At the PBEsol level, Li2Al (Cmcm) (on the lattice of Li2Ga) shows a theoretical Eg of 0.00 eV.
At the r2SCAN level, MgFe₂O₃ (Immm, #71) shows a density of 5.344 g cm⁻³, a mean nearest-neighbour distance of 2.085 angstrom, a unit-cell parameter a of 2.967 angstrom, a lattice parameter b of 4.197 angstrom, a unit cell dimension c of 9.181 angstrom and an average of the 4 shortest interatomic distances from the Fe site of 2.128 angstrom.
At the HSE06 level, TlSiP (R3m, #160) shows a theoretical Eg of 0.41 eV.
When KH (Fm-3m) is measured, the volume is 23.15 Å³/atom (diffraction). According to MS1, potassium hydride (R3m, #160) has a mean atomic volume of 23.2 Å³ per atom.
At the LDA level, α-titanium shows a D(E) averaged from about 0.2 eV below to about 0.2 eV above EF of 1.219 states/eV per atom and an avg. Fermi velocity vF of 2.558 10⁵ m/s.
According to HSE06, Pt₂CoIn (P4/mmm, #123) (at the lattice parameters of Pt₂AuIn) has a theoretical Eg of 0.00 eV.
As measured, MgZnO2 (alloy, P63mc) has a band gap of 4.5 eV (film). According to LDA, MgZnO₂ (Pmmn, #59) ((100)-plane biaxial strain: -1.5%) has a theoretical direct band gap of 3.466 eV.
According to Stillinger-Weber (force field), CdZnSe₂ (P4̄m2, #115) has a mean atomic volume of 25.1 Å³ per atom.
At the PBEsol level, LaGeNO₂ (Imma, #74) shows a Voigt–Reuss–Hill shear modulus of 95.19 GPa, a polycrystalline Young's modulus (Hill) of 244.2 GPa, a Poisson's ratio from the Hill-averaged bulk and shear moduli of 0.283, a polycrystalline longitudinal sound velocity of 6.499 km s⁻¹ and a polycrystalline transverse sound velocity of 3.576 km s⁻¹.
According to PBEsol, Hf₂CoPdGe₂ (P3m1, #156) has a theoretical Eg of 0.00 eV.
According to LDA, Pb₂P₂Te₅ (P3̄m1, #164) (remark: without LO-TO splitting) has a highest phonon wavenumber at q = 0 (without LO–TO splitting) of 257 cm-1.
At the AM05+SOC level, NbNi (P4/mmm, #123) (at the lattice parameters of NbPt) shows a magnetic moment of 0.00 Bohr magnetons per atom.
According to rVV10, ScIn₃Se₆ (R3m, #160) has a lowest Γ-point phonon frequency excluding acoustic modes (imaginary reported as negative) of -72.63 cm-1.
At the HSE03 level, BaLuO₆Br (P312, #149) shows a theoretical direct band gap of 2.702 eV.
At the PET-MAD-S 1.6 (machine-learned potential) level, PtAg5 (P-6m2) shows a Voigt–Reuss–Hill shear modulus of 35.90 GPa, a polycrystalline Young's modulus (Hill) of 96.81 GPa, an energy relative to the P6̄2m phase of -3.29 meV atom⁻¹, a Poisson's ratio from the Hill-averaged bulk and shear moduli of 0.348, a polycrystalline longitudinal sound velocity of 3.586 km s⁻¹ and a polycrystalline transverse sound velocity of 1.730 km s⁻¹.
Experiment gives SnO2 (Pbcn) a band gap of 3.74 eV (film, optical transmission). According to PBEsol, columbite-type tin(IV) oxide (+2.4% (001) biaxial strain, out-of-plane dimension fixed) has a theoretical Eg of 0.80 eV.
According to AM05, Na₂LaO₆I (R3̄, #148) ((112̄0)-plane biaxial strain: -2%) has a theoretical direct band gap of 3.087 eV.
According to MS0, Ag₂In (C2/c, #15) has a mean atomic volume of 18.4 Å³ per atom.
According to PBEsol, TiNbMoAl (P4mm) (remark: without LO-TO splitting) has a highest phonon wavenumber at q = 0 (without LO–TO splitting) of 312 cm-1.
According to r2SCAN, Ga₂SeI₄ (I4/mmm, #139) has an enthalpy of formation of -0.24 eV per atom.
At the vdW-DF level, HgP2 (P63/mmc) (at 8 GPa) (remark: doubtful: it relaxed to a cell whose proportions differ from the given one's by over 8%) shows a mean atomic volume of 19.3 Å³ per atom.
At the Buckingham (force field) level, anatase titanium(IV) oxide (I4₁/amd, #141) (+1.5% uniaxial deformation along [110]) shows an E_strain of 1.267 meV atom⁻¹ and a longitudinal stress in uniaxial tension (+) or compression (−) of 2.408 GPa.
At the PBEsol level, NiSnF₆ (R3̄, #148) shows an enthalpy of formation of -2.16 eV per atom.
At the SevenNet-l3i5 (machine-learned potential) level, K₂SrSiO₄ (I4̄2m, #121) shows an elastic tensor component C11 of 98.83 GPa, an elastic tensor component C12 of 0.70 GPa, an elastic tensor component C13 of 18.79 GPa, an elastic tensor component C33 of 148.0 GPa and an elastic tensor component C44 of 6.15 GPa.
At the LDA level, Co₂RhNi₃Sc₆ (Immm, #71) shows a D(E) averaged from about 0.4 eV below to about 0.4 eV above EF of 0.667 states/eV per atom.
At the PBEsol level, Ti2NbSi2 (P4/mbm) (+3% uniaxial strain along [110]) shows a lowest Γ-point phonon frequency excluding acoustic modes (imaginary reported as negative) of 119.2 cm-1.
According to PBEsol, BeCuGaTe₃ (Cm, #8) has a compression modulus of 57 GPa.
According to LDA, In₄PAs₂Sb (P4̄m2, #115) has a Voigt–Reuss–Hill shear modulus of 26.89 GPa, a polycrystalline Young's modulus (Hill) of 70.15 GPa, an elastic tensor component C11 of 100.5 GPa, an elastic tensor component C12 of 31.57 GPa, an elastic tensor component C13 of 47.67 GPa and an elastic tensor component C33 of 82.57 GPa.
According to PBEsol, In₂Al₂PSb₃ (P4̄m2, #115) has a polycrystalline transverse sound velocity of 2.376 km s⁻¹ and a θD^el of 255.1 K.
According to r2SCAN, B5P2AsBi2 (C2) (at 5 GPa) has a mean atomic volume of 14.5 Å³ per atom.
According to HSE06, ScZrNi₂ (Cmmm, #65) has a D(E) averaged from about 0.4 eV below to about 0.4 eV above EF of 0.640 states/eV per atom.
At the HISS level, Mg₃GaN₃ (P4/mmm, #123) (remark: without LO-TO splitting) shows a highest phonon wavenumber at q = 0 (without LO–TO splitting) of 902 cm-1.